DFT results

Crystal  Space group  Case  Theory  Remark  Computed minimum vertical gap between the valence and conduction bands [eV]  lab value
zircon-type YVO$_4$  -  -  PBE+U  -  2.96  optical gap = 4.0 eV (approximate absorption edge)
gamma-CsPbI$_3$  -  on the r2SCAN+rVV10 structure  TASK  -  2.83  -
galena (PbS)  Fm-3m  -  B3LYP  -  1.52  smallest direct gap = 0.41 eV (rocksalt, 300 K)
defect chalcopyrite ZnIn$_2$Te$_4$  -  -  HSE06+D3  -  1.83  smallest direct gap = 1.87 eV (reflectivity)
SrFe12O19  P63/mmc  -  r²SCAN0  -  4.48  smallest direct gap = 1.7 eV
MnAl$_2$O$_4$ spinel  Fd$\bar{3}$m, #227  -  rev-vdW-DF2  -  2.40  -
cubic perovskite CsSnCl$_3$  -  -  DFT-r2SCAN  -  1.03  band gap = 2.83 eV (cubic perovskite, powder, 300 K, UV-visible diffuse reflectance)
stannite Cu$_2$ZnGeSe$_4$  -  -  B3LYP  -  0.91  Cu2ZnGeSe4 (I-4): band gap = 1.38 eV (powder, diffuse reflectance)
BaGa4Se7  Pc  on the r2SCAN+rVV10 structure  G0W0@PBE  -  2.80  band gap = 2.64 eV
VMoO$_5$  P4/n, #85  -  revTPSS  -  0.97  optical gap = 0.9 eV (direct allowed plot, lower of two edges, photoacoustic spectroscopy)
Ag$_7$PbP$_3$S$_{12}$  P2$_1$/c, #14  -  BEEF-vdW  it relaxed far from the starting structure  1.82  -
La$_4$FeSb$_2$Se$_{10}$  Pbcm, #57  -  r²SCANh  -  1.48  -